Calculated properties

* Rb2SbF5 (rubidium pentafluoroantimonate) (space group Cmcm): HSE calculated Eg 6.09 eV
* InTe (indium monotelluride) (space group R-3m), -0.8% biaxial strain in the (0001) plane: PBE0 calculated Eg 1.58 eV [observed: unstrained InTe (I4/mcm): band gap 0.22 eV (polycrystal, optical absorption)]
* Zn6Ir (space group Fm-3m): AM05 calculated Eg 0.00 eV
* AlSc7N8 (space group P4/mmm): HSE calculated Eg 0.96 eV
* GaRu2P (space group P4/mmm): r²SCAN calculated Eg 0.00 eV
* TiAg2S3 (space group Cmc21): HSE calculated Eg 1.23 eV
* MgB2GeO6 (space group R-3): HSE calculated Eg 6.62 eV
* Ca3Ga3Si2TaO14 (space group P321): HSE calculated Eg 5.87 eV
* Zr2HfN2 (space group Immm): HSE calculated Eg 0.00 eV
* MgCdSn2P2As2 (space group P1): revPBE0 calculated Eg 1.84 eV
* Ga2In3As5 (space group R3m): HSE calculated Eg 0.42 eV
* Zr2TiS3Se3 (space group P3m1): HSE06+D3(BJ) calculated Eg 0.66 eV